Ni₂AuAl (space group P4/mmm) by r2SCAN meta-GGA -> heat of formation -0.32 eV per atom
Pd₆Ag₃Te (space group P2₁/m), H interstitial (Hᵢ) by r2SCAN meta-GGA -> single-atom hydrogen binding energy in the host 0.09 eV, ΔV on adding one H atom 3.3 Å3, total magnetic moment of the cell with one extra H atom relative to the pristine cell 0.00 μ_B
Ge₅Te₄S (space group Imm2) by r2SCAN+rVV10 -> mean atomic volume 25.8 A^3/atom
Ca₃Cu₂Zn₂P₄ (space group P3̄m1) by r2SCAN+rVV10 -> mean atomic volume 18.4 A^3/atom; vs measured: volume = 18.71 Å³/atom (diffraction)
potassium tetraselenotungstate (K₂WSe₄) (space group Pnma) by r2SCAN+rVV10 -> heat of formation -0.95 eV per atom
Ba₂SrWO₆ (space group C2/m) by Slack's formula on r2SCAN's elastic constants -> lattice thermal conductivity estimated with the Slack equation at 300 K 2.3 W/m-K
GdC2 (space group I4/mmm) by r2SCAN meta-GGA -> heat of formation -0.31 eV per atom; vs measured: formation enthalpy = -101.2 kJ/mol (298 K, solid-state galvanic cell)
defect chalcopyrite CdAl2S4 (space group I-4) by r2SCAN meta-GGA -> density 3.07 g/cm3, formation energy with respect to competing phases -41 meV per atom, energy of cohesion 4.03 eV per atom; vs measured: density = 3.06 g/cm³ (thiogallate)
pyrochlore calcium pyroantimonate (3 1 1) surface by r2SCAN+rVV10 (remark: may be polar) -> surface formation energy 1.96 J/m²
KSr₂ScSi₂O₈ (space group P3̄m1) by HSE06 hybrid DFT -> computed bandgap 6.17 eV
Mg₃Hg₁₂WS₁₆ (2 1 1) surface (space group I4̄3m) by r2SCAN+rVV10 (remark: perhaps lowered by a distortion) -> surface formation energy 0.33 J/m²
KBa₈Ag₇Te₈F₈ (space group I4̄m2) by r2SCAN+rVV10 -> net spin moment 0.00 μB/atom
cadmium cyanamide (CdCN₂) (space group R3̄m) by DFT (PBEsol) -> modulus of elasticity in shear 24 GPa, Young's modulus E 67 GPa
Li₂Cd₃O₄ (space group C2/m) by r2SCAN meta-GGA -> heat of formation -1.46 eV per atom
Rh₂WO₆ (space group P4₂/mnm), C interstitial (Cᵢ) by r2SCAN meta-GGA -> single-atom carbon binding energy in the host -2.81 eV, ΔV on adding one C atom 12.7 Å3, total magnetic moment of the cell with one extra C atom relative to the pristine cell 0.00 μ_B
InPF₆ (space group R3̄m) by r2SCAN meta-GGA -> density 3.59 g/cm3, formation energy with respect to competing phases 34 meV per atom, energy of cohesion 4.01 eV per atom
barium digermanate (BaGe₂O₅) (space group Cmce) by HSE06 hybrid DFT -> heat of formation -2.09 eV per atom
GaGeSe (space group R-3m) by r2SCAN+D4 -> computed bandgap 0.69 eV
MgHgZn₂S₄ (space group I4̄2m) by G0W0 with spin-orbit coupling -> computed bandgap 3.04 eV
La₂Co (space group C2/m), C interstitial (Cᵢ) by r2SCAN+rVV10 -> single-atom carbon binding energy in the host -0.08 eV, ΔV on adding one C atom -3.8 Å3, total magnetic moment of the cell with one extra C atom relative to the pristine cell 0.00 μ_B
Ag₁₆Hg₇AuGe₈O₃₂ (space group P1) by r2SCAN meta-GGA -> density 7.76 g/cm3, formation energy with respect to competing phases 69 meV per atom, energy of cohesion 3.50 eV per atom
Ta₁₁PdSi₂₄ (space group C2) by r2SCAN meta-GGA -> modulus of elasticity in shear 139 GPa, Young's modulus E 335 GPa
BaAs₂O₆ (space group C2/c) by HSE06 hybrid DFT -> computed bandgap 5.00 eV
Zn₈WP₈Se₇S₁₆ (space group Cm), no spin by r2SCAN+D4 -> heat of formation -0.38 eV per atom
ThFeAsN (space group P4/nmm), Al interstitial (Alᵢ) by r2SCAN meta-GGA (remark: may include the filling of a band) -> single-atom aluminum binding energy in the host -2.43 eV, insertion voltage for a single Al atom -0.81 V
copper diselenide (CuSe₂) (space group Pa3̄) by r2SCAN+rVV10 -> compression modulus 77 GPa
Sc₂RuAu (space group Fm3̄m) by r2SCAN+rVV10 -> compression modulus 142 GPa
Ni7ZnP2 (space group I4/mmm), (116) surface, slab: large by RPBE -> nitrogen adsorption energy calculated with the RPBE functional -0.27 eV, oxygen adsorption energy calculated with the RPBE functional -0.05 eV, difference in energy of adsorption (N minus O) at the GGA-RPBE level -0.219 eV
Pt8Cd (space group I4/mmm), (301) surface by BEEF-vdW, on RPBE's structures -> BEEF-vdW hydrogen adsorption energy E_ads -0.28 eV, BEEF-vdW sulfur adsorption energy E_ads -1.75 eV, difference in adsorption energies ΔE_ads(H) − ΔE_ads(S) at the BEEF-vdW level 1.46 eV
Si₂Te (space group Pmmn) by optB86b-vdW -> net spin moment 0.00 μB/atom
CuZnAuSiSe₂S₂ (space group P2₁) by r2SCAN meta-GGA -> net spin moment 0.00 μB/atom
CuGa₂AsTe₂ (space group I4̄m2) by a search for surface states (r2SCAN) (remark: a narrow gap among heavy atoms, without spin-orbit coupling) -> computed band gap narrowing due to unoccupied surface states 0.00 eV, computed extension of filled surface states into the gap from the valence band edge 0.00 eV, computed total in-gap energy width of surface states 0.00 eV